{"compound": "(11-20)-oriented ordered In0.6Al0.4P0.6As0.4 surface", "space_group": "#160", "system": "8.2 Å film", "method": "PBEsol", "average nearest-neighbor distance [Å]": 2.443, "vertical distance between the film's topmost and bottommost nuclei [Å]": 7.164, "shortest interatomic distance d_min [Å]": 2.330}
{"compound": "Sn (elemental tin)", "system": "(110) slab, about 10 Å thick, with In for the outermost Sn", "method": "PBE", "electronic DOS in a window of about ±0.2 eV centered on the Fermi energy [states/eV per atom]": 0.542}
{"compound": "HfTi2N3", "space_group": "#139", "system": "Zr incorporated on the Ti sublattice (ZrTi), 25% Zr", "method": "vdW-DF-cx", "electronic DOS in a window of about ±0.4 eV centered on the Fermi energy [states/eV per atom]": 0.374}
{"compound": "KAuCl4 (potassium gold(III) chloride)", "space_group": "#14", "method": "PBEsol", "remark": "doubtful: it includes the strain energy of another functional's geometry", "formation energy per atom [eV atom⁻¹]": -0.95, "experiment": "formation enthalpy -609 kJ/mol (isoperibol solution calorimetry)"}
{"compound": "GaAs (gallium(III) arsenide)", "space_group": "#166", "system": "(0001) slab, 6.7 Å film", "method": "WC", "ionization energy [eV]": 4.65, "experiment": "GaAs (F-43m): ionisation energy 5.5 eV (sum of gap and electron affinity)"}
{"compound": "(100)-oriented TiPtSi2 surface", "space_group": "#31", "system": "6.0 Å film", "method": "r²SCAN", "electronic DOS in a window of about ±0.2 eV centered on the Fermi energy [states/eV per atom]": 0.566}
{"compound": "(11-20)-oriented ordered In0.5Al0.5P0.5As0.5 surface", "space_group": "#156", "system": "8.2 Å film", "method": "WC", "remark": "doubtful: it includes the strain energy of another functional's geometry", "surface energy per unit area [J m-2]": 0.64}
{"compound": "HfVS4", "space_group": "#12", "system": "freestanding sheet, 2 layers", "method": "HSE06", "magnetic moment per atom [μB/atom]": 0.17}
{"compound": "Sb2Se3 (antimony(III) selenide)", "space_group": "#62", "system": "freestanding sheet, 1 layer", "method": "PBE+D3(BJ)", "theoretical Eg^dir [eV]": 0.864, "experiment": "bulk Sb2Se3 (orthorhombic, Pnma): smallest direct gap 1.17 eV (298 K)"}
{"compound": "(100)-oriented Ge2Si surface", "space_group": "#31", "system": "6.0 Å film, hydrogen-capped", "method": "PBE", "theoretical band gap Eg [eV]": 1.49}
{"compound": "(110)-oriented half-Heusler YAuSn surface", "system": "11.7 Å film", "method": "r²SCAN", "surface energy per unit area [J m-2]": 1.36}
{"compound": "Ge2Sb2Te5 (GST-225)", "space_group": "#8", "system": "Bi incorporated on the Sb sublattice (BiSb) (site 1 of 2), 1 in 8", "method": "PBE", "substitution energy [eV]": -0.19}
{"compound": "monoclinic HfO2", "space_group": "P21/c", "system": "(010) surface, 7.8 Å film", "method": "MACE-MPA-0 (machine-learned potential)", "surface energy per unit area [J m-2]": 2.41}
{"compound": "RbLuOS", "space_group": "#160", "system": "neutral Lu monovacancy (VLu), 28-atom cell", "method": "r2SCAN+rVV10", "theoretical largest energy gap near the Fermi level [eV]": 2.499, "theoretical energy gap between occupied and unoccupied states [eV]": 0.000}
{"compound": "ZrSeS2", "space_group": "#6", "method": "PET-OMAD-S+D3(BJ) (machine-learned potential)", "remark": "without LO-TO splitting", "ω_max(Γ) [cm^-1]": 506}
{"compound": "(11-20)-oriented SrMn2As2 surface", "space_group": "#164", "system": "5.9 Å film", "method": "SevenNet-0 (machine-learned potential)", "remark": "not the ground state", "surface energy per unit area [J m-2]": 0.68}